Computed values

Compound  Symmetry  System  Functional  Remark  Volume per atom [A^3/atom]  observed
Ta3NbO10  Cm  -  TM  -  13.9  -
KAsHf2O6  Amm2, no. 38  under an applied pressure of 6 GPa  PBEsol  -  13.2  -
Ti2MnRh2AuGa2  P-4m2, no. 115  -  HSE12+SOC  -  14.1  -
Ti5Pb  Cmmm, no. 65  -  r2SCAN+SOC  -  18.2  -
Au8Pb2Sb  C2/m, no. 12  -  r2SCAN  -  21.3  -
C14Cl8S2  P21/c, no. 14  -  LDA  -  15.9  -
W2Co4CuNi  P4/nmm, no. 129  -  PBEsol  -  11.4  -
BaSb  P-62m, no. 189  -  SCAN+rVV10  -  42.9  -
Cd2HgBeTe4  Cm, no. 8  -  PET-OMat-S (machine-learned potential)  -  32.6  -
Ag3P11  Cm, no. 8  -2% biaxial strain parallel to (100)  PBEsol  -  19.3  unstrained Ag3P11 (Cm): volume = 20.31 Å³/atom (diffraction)
PbZrO3  R-3c, no. 167  -  MACE-MPA-0 (machine-learned potential)  -  14.6  PbZrO3 (Pbam): volume = 14.27 Å³/atom (100 K, diffraction)
In2SiO5  Pnma, no. 62  -  PBEsol  -  13.4  -
Pb4Sn2S3Te3  P3m1, no. 156  -  r2SCAN  -  29.8  -
SrAs  C2/m, no. 12  -  PBEsol  -  32.3  -
RbPrS2  R-3m, no. 166  +0.75% biaxial strain parallel to (0001)  PBEsol  doubtful: the cell may not be fully relaxed  28.5  unstrained RbPrS2 (R-3m): volume = 29.44 Å³/atom (293 K, diffraction)
Cu4Hg2SiGeS4Se4  P1, no. 1  -1.6% biaxial strain parallel to (010)  r2SCAN  -  20.8  -